[LDA] CrB-type ZrNi, (010)-oriented surface, 5.0 Å thick film: workfunction = 3.73 eV
[r2SCAN] TiTaGe2Si2 (F222), (110)-oriented surface, 4.2 Å thick film: workfunction = 4.48 eV
[PBE] Mo3SeS5, bromine dopant on a sulfur site (site 1 of 3) in a sheet, 20% Br doping (remark: doubtful): workfunction = 3.87 eV
[r2SCAN] LuAuSn, film with its surfaces parallel to the (110) planes, approx. thickness 7 Å, Hg instead of the outermost Au: workfunction = 4.36 eV
[RPBE] CoFe, (110) film, about 8 Å thick: workfunction = 4.50 eV
[PBE] MoCr2Si6 (C222), (001)-oriented surface, 19.3 Å thick film (remark: doubtful): workfunction = 4.22 eV
[PBE] Ta3CN2 (Amm2), (010) surface, 4.6 Å film: workfunction = 4.30 eV
[r2SCAN] VCrAs2 (Pmc21), (010) surface, 6.2 Å film: workfunction = 3.36 eV
[BLYP] LuIn3 (Pm-3m), (111)-oriented surface, 10.4 Å thick film: workfunction = 3.44 eV
[r2SCAN] TaMn2 (P63/mmc), (10-10) surface, 12.3 Å film (remark: doubtful): workfunction = 4.34 eV
[PBEsol] TaNbAsP (Imm2), (010) surface, 10.2 Å film: workfunction = 4.67 eV
[PBEsol] zinc tin antimonide (ZnSnSb2), film with its surfaces parallel to the (001) planes, approx. thickness 14 Å, As instead of the outermost Sb: workfunction = 4.99 eV
[PBEsol] Ti2MnCo (P4/mmm), (110)-oriented surface, 6.2 Å thick film (remark: doubtful): workfunction = 4.52 eV
[optB88-vdW] B1 indium mononitride, (001)-oriented surface, 4.7 Å thick film (remark: doubtful): workfunction = 4.48 eV
[PBE] Ni3Sn (Pmmn), (100)-oriented surface, 4.3 Å thick film: workfunction = 4.63 eV
[revPBE] GST225 (Ge2Sb2Te5) (Cm), (010)-oriented surface, 9.0 Å thick film: workfunction = 4.44 eV [measured: Ge2Sb2Te5 (metastable rock salt, Fm-3m): work function = 5.1 eV (film, (111) face, laser photoemission)]
[r2SCAN] RuP (Pnma), (100) surface, 8.2 Å film: workfunction = 4.96 eV
[revPBE] Ni3S2 (R32), (10-11) surface, 12.0 Å film: workfunction = 4.41 eV
[r2SCAN] B2 CoAl (Pm-3m), (110) surface, 12.0 Å film: workfunction = 4.94 eV
[LDA] CrFeTe2 (Imm2), (010) surface, 11.4 Å film: workfunction = 4.82 eV
[PBE] Mo4SSeTe6, nanosheet (remark: doubtful): workfunction = 4.71 eV
[PBEsol] WRu (R-3m), (11-20)-oriented surface, 6.9 Å thick film: workfunction = 4.34 eV
[PBE] elemental iron (Fe), film with its surfaces parallel to the (0001) planes, thickness: approx. 10 Å (remark: doubtful): workfunction = 5.18 eV
[RPBE] face-centered cubic gold, (001)-oriented surface, 6.1 Å thick film: workfunction = 4.95 eV [measured: work function = 5.47 eV (fcc, single crystal, (001) face)]